Simulation summary

Compound & Symmetry & Case & Method & Remark & V/N [A^3/atom] & measured \\
\hline
Ba1 O9 Si3 V1 & Cc, No. 9 & - & PBE+U & - & 13.7 & - \\
Co3 N4 & Fd$\bar{3}$m, No. 227 & - & GGA-PBEsol & - & 8.5 & - \\
NbSiC2 & P63mc & at 4 GPa & PET-OMAD-S (machine-learned potential) & - & 12.0 & - \\
orthorhombic copper germanium selenide & - & biaxially strained by -0.5% in the (001) plane & GGA-PBEsol & - & 21.0 & unstrained Cu2GeSe3 (Cc): volume = 21.48 Å³/atom (293 K, diffraction) \\
S4 Sn1 Ti1 & I$\bar{4}$, No. 82 & -1.5% [001] uniaxial strain & GGA-PBEsol & - & 25.0 & - \\
vanadium monophosphide & Fm$\bar{3}$m, No. 225 & - & PET-MAD-S 1.6 (machine-learned potential) & - & 14.0 & VP (P63/mmc): volume = 13.62 Å³/atom (diffraction) \\
α-zirconium & P6$_3$/mmc, No. 194 & - & PET-MAD-S 1.6 (machine-learned potential) & - & 23.6 & volume = 23.28 Å³/atom (diffraction) \\
As1 Bi1 Cd2 S6 & P$\bar{3}$1m, No. 162 & - & PET-OMat-S (machine-learned potential) & - & 26.0 & - \\
NaMn7O7F & P3m1 & -0.8% uniaxial strain along [0001] & GGA-PBE & not the ground state & 14.1 & - \\
HfPtSe3Te & P3m1 & - & PBE+D3(BJ) & - & 23.7 & - \\
Co3 Fe1 & Pmm2, No. 25 & biaxially strained by -1% in the (010) plane & SevenNet-l3i5 (machine-learned potential) & - & 10.8 & - \\
alpha-chromium sesquioxide & - & at a pressure of 5 GPa & GGA-PBE & - & 9.5 & Cr2O3 (R-3c) at ambient pressure: volume = 9.65 Å³/atom (diffraction) \\
GeSi7C8 & R3m & -2% uniaxial strain along [0001] & GGA-PBE & - & 10.5 & - \\
CaZnO2 & R3m & - & WC & - & 14.4 & - \\
hcp iridium & P6$_3$/mmc, No. 194 & biaxially strained by -2% in the (0001) plane & MEAM (force field) & - & 13.7 & unstrained Ir (Fm-3m): volume = 14.15 Å³/atom (diffraction) \\
ordered Si$_{0.125}$Ge$_{0.875}$ & Pmm2, No. 25 & biaxially strained by +0.5% in the (001) plane & LDA & - & 21.7 & - \\
InAl2P3 & P3m1 & - & PET-OMat-S (machine-learned potential) & - & 22.6 & - \\
Cl3 Ni3 P3 Te1 & R3, No. 146 & -1.6% [0001] uniaxial strain & LDA & - & 19.2 & - \\
Ta1 W1 & P2/m, No. 10 & +1% [100] uniaxial strain & GGA-PBEsol & - & 16.6 & - \\
Al1 B1 N2 & P$\bar{3}$m1, No. 164 & - & PBE+D3(BJ) & - & 12.2 & - \\
K2NiF4-type Ca2SiO4 & I4/mmm & - & vdW-DF-cx & - & 10.7 & Ca2SiO4 (P21/c): volume = 12.32 Å³/atom (diffraction) \\
Al1 Bi2 O6 Sc1 & P4/mmm, No. 123 & - & MACE-MPA-0 (machine-learned potential) & - & 12.4 & - \\
GdSmCo17 & R3m & - & PBE+U & - & 12.8 & - \\
GeSi5N8 & I-4 & - & PBE+rVV10L & - & 10.0 & - \\
Hf1 Pt1 S2 Se2 & Pm, No. 6 & - & PET-OMAD-S+D3(BJ) (machine-learned potential) & - & 19.6 & - \\
Li1 O4 Sn3 & Cmmm, No. 65 & at a pressure of 20 GPa & revTPSS & doubtful: it relaxed to a cell whose proportions differ from the given one's by over 8% & 11.7 & - \\
hexagonal rhenium diboride & - & +2% [1$\bar{1}$00] uniaxial strain & r²SCAN & - & 9.2 & unstrained ReB2 (P63/mmc): volume = 9.08 Å³/atom (diffraction) \\
Ba2 O6 Ru1 Sn1 & P4/mmm, No. 123 & biaxially strained by -0.5% in the (001) plane & MACE-MPA-0 (machine-learned potential) & - & 14.0 & - \\
ordered Ta$_{0.25}$Nb$_{0.75}$Sb & Fdd2, No. 43 & - & GGA-PBE & - & 21.5 & - \\
As1 Ga3 In1 N3 & P3m1, No. 156 & - & LDA & - & 14.7 & - \\
gallium(III) antimonide-I & - & - & GGA-PBEsol & - & 28.5 & - \\
C1 Ge8 Si7 & Cm, No. 8 & at a pressure of 6 GPa & LDA & - & 18.3 & - \\